At the HSE06 level, double perovskite Ba₂CaWO₆ in Fm3̄m, #225 shows a theoretical band-gap energy of 4.3 eV. As measured, Ba2CaWO6 (I4/m) has an optical gap of 3.6 eV (at room temperature, from the onset of optical absorption).
According to r2SCANh, Rb3NaRu2O8 in P-3m1 has a theoretical band-gap energy of 2.3 eV.
At the HSE06 level, ordered InTe₀.₅Se₀.₅ in Pm, #6 shows a theoretical band-gap energy of 1.1 eV.
At the r2SCAN level, LiZr₃Co₈ in R3m, #160 shows a theoretical band-gap energy of 0.0 eV.
According to HSE06, BaSr₃Ti₄O₁₂ in Amm2, #38 has a theoretical band-gap energy of 3.6 eV. In the lab, Ba0.25Sr0.75TiO3 (alloy, Pm-3m) shows a band gap of 3.4 eV (film, UV-vis spectrophotometry).
At the HSE06 level, Rb₂SbBr₅ in Pnma, #62 shows a theoretical band-gap energy of 2.9 eV.
At the DD-RSH-CAM with spin-orbit coupling level, Sr₃Al₂O₆ in C2/c, #15 shows a theoretical band-gap energy of 6.8 eV. Experimentally, Sr3Al2O6 (Pa-3) has a band gap of 6.3 eV.
According to HSE06, Ag₂CdSnTeSe₃ in Cm, #8 has a theoretical band-gap energy of 0.6 eV.
At the r2SCAN level, Sc₃Ge₇ in Cmmm, #65 shows a theoretical band-gap energy of 0.0 eV.
At the r2SCANh level, Mg₇HgZn₄O₁₂ in P3m1, #156 shows a theoretical band-gap energy of 2.8 eV.
At the HSE06 level, CsMgI₃ in P6₃/mmc, #194 shows a theoretical band-gap energy of 4.1 eV. When it is measured, the band gap is 4.8 eV (CsNiCl3 type, approximate value).
At the GW (G0W0@r2SCAN) level, LiBC₄N₄ in P4̄3m, #215 (start: r²SCAN) shows a theoretical band-gap energy of 10.8 eV.
At the HSE06 level, Cd₂Si₂AsP₃ in C2, #5 shows a theoretical band-gap energy of 1.9 eV.
According to DD-RSH-CAM with spin-orbit coupling, kesterite Cu₂MgSnSe₄ has a theoretical band-gap energy of 1.3 eV.
At the HSE06 level, Ba3ZnO4 in R-3c shows a theoretical band-gap energy of 3.5 eV.
According to r2SCAN, MgZr₅Al₃ in P6₃/mcm, #193 has a theoretical band-gap energy of 0.0 eV.
At the HSEsol level, AgMg₁₅Si₁₆O₄₈ in Cmm2, #35 shows a theoretical band-gap energy of 2.0 eV.
At the HSE06 level, Ba₂PrSbO₆ in R3̄, #148 (remark: 4f levels left out) shows a theoretical band-gap energy of 5.7 eV.
According to LDA, NbIrGe in Pnma, #62 has a theoretical band-gap energy of 0.0 eV.
According to HSEsol, Y₇ZnIn₈Te₁₆ in Cm, #8 has a theoretical band-gap energy of 0.0 eV.
At the r2SCAN level, Ti₂Ge₃ in Fmmm, #69 shows a theoretical band-gap energy of 0.0 eV.
At the r2SCANh level, Sr₂₃PdSn₄O₃₂ in P2/m, #10 (ISPIN = 1) shows a theoretical band-gap energy of 1.7 eV.
At the HSE06 level, HgCdAsI in Pmma, #51 shows a theoretical band-gap energy of 1.9 eV.
According to an optimally tuned hybrid with spin-orbit coupling, Zn₃TeSe₂ in Cc, #9 has a theoretical band-gap energy of 2.6 eV.